DFT results

| Crystal | Symmetry | Theory | Volume [Å³ per atom] | lab value |
|---|---|---|---|---|
| tantalum nitride Ta<sub>3</sub>N<sub>5</sub> | Cmcm, no. 63 | LAK | 13.0 | volume = 12.82 Å³/atom (diffraction) |
| potassium copper gallium selenide K<sub>2</sub>CuGa<sub>3</sub>Se<sub>6</sub> | C2/c, no. 15 | DFT-LDA | 24.6 | volume = 26.18 Å³/atom (293 K, diffraction) |
| L21 Ni<sub>2</sub>HfAl | - | vdW-DF-cx | 13.7 | - |
| Heusler Co<sub>2</sub>TiSi | - | r2SCAN meta-GGA | 11.7 | - |